Calculated properties

When H<sub>2</sub>ISTl [Pmma] is calculated with r2SCAN+rVV10, the volume is 28.6 Å3/atom. When Mn2Pd2Al [I4/mmm] is calculated with r²SCAN, the volume is 14.5 Å3/atom. We ran r2SCAN+rVV10 on CdI2-type vanadium diiodide and found that its volume is 31.9 Å3/atom. We ran GGA-PBE on sodium cyanate [P2<sub>1</sub>3] and found that its volume is 18.6 Å3/atom. When B<sub>6</sub>Co<sub>12</sub>Sr [R-3m] is calculated with r²SCAN, the volume is 10.0 Å3/atom. We ran GGA-PBE on AcTe2 [P4/nmm] and found that its volume is 34.9 Å3/atom. We ran r²SCAN on Hf5CuAl2 [I4/mcm] and found that its volume is 19.3 Å3/atom. We ran r2SCAN+rVV10 on In<sub>2</sub>Li<sub>2</sub>MgPd<sub>3</sub> [Pm] and found that its volume is 16.3 Å3/atom. Experimentally, BiCl3 (Pna21) has a volume of 27.58 Å³/atom (diffraction). When bismuth chloride [P2<sub>1</sub>/m] is calculated with r2SCAN+D4, the volume is 26.0 Å3/atom. We ran r2SCAN+U on F<sub>6</sub>Mn<sub>2</sub>Na [Cmmm] and found that its volume is 12.9 Å3/atom. We ran r²SCAN on BeSiO3 [Cmce] and found that its volume is 10.5 Å3/atom. We ran r²SCAN on Sr4Sb3 [I-43d] and found that its volume is 35.7 Å3/atom. We ran vdW-DF-cx on sulphotsumoite (Bi<sub>3</sub>STe<sub>2</sub>) and found that its volume is 31.4 Å3/atom. We ran r2SCAN+rVV10 on Be<sub>2</sub>F<sub>5</sub>K [I4<sub>1</sub>] and found that its volume is 15.3 Å3/atom. In the lab, LaFeO3 (Pnma) shows a volume of 12.10 Å³/atom (50 K, diffraction). When orthorhombic LaFeO3 [Pnma] is calculated with r²SCAN, the volume is 12.1 Å3/atom. When BaSr4O5 [I4/mmm] is calculated with r²SCAN, the volume is 18.1 Å3/atom. We ran r²SCAN on B<sub>2</sub>H<sub>3</sub>Ti<sub>2</sub> [R-3m] and found that its volume is 6.8 Å3/atom. When Cl<sub>6</sub>TiZr<sub>2</sub> [Cm] is calculated with r2SCAN+rVV10, the volume is 20.7 Å3/atom. We ran r²SCAN on Ti3RuH8 [Pm-3m] and found that its volume is 7.0 Å3/atom. We ran GGA-PBE on Ca3Tm [P63/mmc] and found that its volume is 38.3 Å3/atom. We ran r2SCAN+U on Co<sub>3</sub>F<sub>12</sub>Pd [C2/c] and found that its volume is 12.1 Å3/atom. When Y2GeS4 [Fd-3m] is calculated with r²SCAN, the volume is 25.7 Å3/atom. When GdHg<sub>2</sub> [P6/mmm] is calculated with r2SCAN+rVV10, the volume is 23.6 Å3/atom. We ran r²SCAN on Bi<sub>2</sub>Cs<sub>5</sub>Cu [R-3m] and found that its volume is 46.9 Å3/atom.